formula & symmetry & system & functional & remark & result & lab value \\
\hline
ordered Li0.8Na0.2F & I4/mmm, no. 139 & - & PBE+D4 & - & theoretical E_g 7.97 eV & - \\
LuScO3 & P3m1, no. 156 & +3.6% biaxial strain in the (0001) plane, other dimensions held & PBE & doubtful & strain energy 35.73 meV atom⁻¹ & - \\
wurtzite boron monophosphide & - & -2% biaxial strain in the (0001) plane & PBE & - & length of lattice vector a 3.134 Å; c lattice constant 5.316 Å; crystallographic density D_x 3.068 g/cm^3; average distance from each atom to its closest neighbor 1.933 Å; shortest center-to-vertex distance in the P coordination polyhedron 1.933 Å; maximum first-shell P–neighbour separation r_max 1.978 Å & unstrained BP (cubic, F-43m): density 2.97 g/cm³ (theoretical density) \\
Al2Ga2InP5 & R3m, no. 160 & +3% biaxial strain in the (11-20) plane, other dimensions held & PET-MAD-S 1.6 (machine-learned potential) & - & strain energy 21.29 meV atom⁻¹; average in-plane stress (tensile positive) 4.970 GPa & - \\
Sr2ZrRuO6 & C2/m & - & revTPSS & - & density of states within about 0.2 eV of the Fermi energy 0.520 states/eV per atom; largest atomic spin magnetic moment 0.039 μB & - \\
ordered Hf0.6Zr0.4O2 & R-3m, no. 166 & at 16 GPa & PBEsol & - & theoretical E_g 3.61 eV & - \\
Al2BiLaO6 & R32, no. 155 & -1.5% biaxial strain in the (0001) plane & PBE & - & strain energy 7.005 meV atom⁻¹; average in-plane stress (tensile positive) -6.551 GPa & - \\
NbTaS2Se2 & P-6m2, no. 187 & on the lattice of TaReS2Se2 & PBE+D3(BJ) & - & theoretical E_g 0.00 eV & - \\
Ir5Ce & P6/mmm, no. 191 & at 15 GPa & r2SCAN & - & density of states within about 0.2 eV of the Fermi energy 1.051 states/eV per atom & - \\
ScBi2FeO6 & R3 & +2% biaxial strain in the (0001) plane & PBE & - & theoretical E_g 0.99 eV & - \\
GaNaSe2 & I-42d, no. 122 & - & PET-OMat-S (machine-learned potential) & without LO-TO splitting & highest phonon wavenumber at q = 0 (without LO–TO splitting) 239 cm^-1 & - \\
SnGeSi2O8 & Imm2, no. 44 & - & PBEsol & - & length of lattice vector a 6.163 Å; b 6.315 Å; c lattice constant 5.758 Å; crystallographic density D_x 5.565 g/cm^3; average distance from each atom to its closest neighbor 1.807 Å; shortest center-to-vertex distance in the O coordination polyhedron 1.755 Å & - \\
TlBiS3 & R3c, no. 161 & at 0.5 GPa & PET-OMAD-S (machine-learned potential) & - & mean atomic volume 25.4 Å³ per atom & - \\
rock-salt stannous telluride & - & - & rev-vdW-DF2 & - & mean atomic volume 32.3 Å³ per atom & volume 31.55 Å³/atom (diffraction) \\
TaN & P-62m & - & PBEsol & - & mean atomic volume 11.2 Å³ per atom & volume 11.34 Å³/atom (diffraction) \\
Pb2Cd3Pt3 & Pmm2, no. 25 & - & PBE & doubtful & density of states within about 0.2 eV of the Fermi energy 0.359 states/eV per atom & - \\
PbSnSi & C2/m, no. 12 & - & LDA & without LO-TO splitting & highest phonon wavenumber at q = 0 (without LO–TO splitting) 455 cm^-1 & - \\
SnCo4Li3O8 & C2/m, no. 12 & - & PBE+U & - & enthalpy of formation -1.71 eV per atom & - \\
beta-bismuth(I) iodide & - & - & GW (G0W0@PBE) & doubtful: the step to a band edge, which was taken from another method's bands, may not hold here & theoretical E_g (direct) 1.362 eV & band gap 0.14 eV (ARPES on cleaved) \\
Sr2ZrTiO6 & Amm2 & started as Amm2 & HSEsol & - & theoretical E_g (direct) 4.768 eV & - \\
fluorite-type nickel disilicide & - & - & GFN1-xTB (tight binding) & - & mean atomic volume 15.0 Å³ per atom & volume 13.17 Å³/atom (diffraction) \\
6H-carborundum & - & +3.6% shear strain between [11-20] and [0001] & EDIP (force field) & - & strain energy 5.922 meV atom⁻¹; σ_shear 5.033 GPa & - \\
rock-salt potassium fluoride & - & -1% uniaxial strain along [001] & PBEsol & without LO-TO splitting & highest phonon wavenumber at q = 0 (without LO–TO splitting) 200 cm^-1 & unstrained KF (Fm-3m): highest zone-centre phonon 185.8 cm⁻¹ \\
HfNbN2 & P-6m2 & on the lattice of TiNbN2 & optB88-vdW & - & density of states within about 0.2 eV of the Fermi energy 0.361 states/eV per atom; average Fermi velocity 3.666 10⁵ m/s & - \\
ordered Ga0.5Al0.5P & P-4m2, no. 115 & - & GFN1-xTB (tight binding) & - & mean atomic volume 21.9 Å³ per atom & - \\
GeSc2SeTe3 & Imm2, no. 44 & -0.75% uniaxial strain along [001] & PBEsol & - & maximum first-shell Ge–neighbour separation r_max 3.070 Å; average transverse strain 0.084 % & - \\
Zn3SSeTe & P3m1, no. 156 & - & SevenNet-0 (machine-learned potential) & - & mean atomic volume 24.4 Å³ per atom & - \\
V4Pt3O13 & R3m, no. 160 & - & PBE+U & - & enthalpy of formation -1.52 eV per atom & - \\
NbOBrI & - & sheet, -1.5% biaxial strain in its plane & MACE-MPA-0+D3(BJ) (machine-learned potential) & doubtful & strain energy 5.713 meV atom⁻¹; average in-plane stress (tensile positive) -1.998 N/m & - \\
Ag2CuSn & Pmn21 & at 5 GPa & PBEsol & - & density of states within about 0.2 eV of the Fermi energy 0.243 states/eV per atom & - \\
KSbCuO3 & Imm2 & - & r2SCAN & - & density of states within about 0.2 eV of the Fermi energy 0.195 states/eV per atom & - \\
GaRu3 & P6_3/mmc, no. 194 & - & PBE & - & length of lattice vector a 5.453 Å; c lattice constant 4.359 Å; crystallographic density D_x 11.03 g/cm^3; average distance from each atom to its closest neighbor 2.671 Å & - \\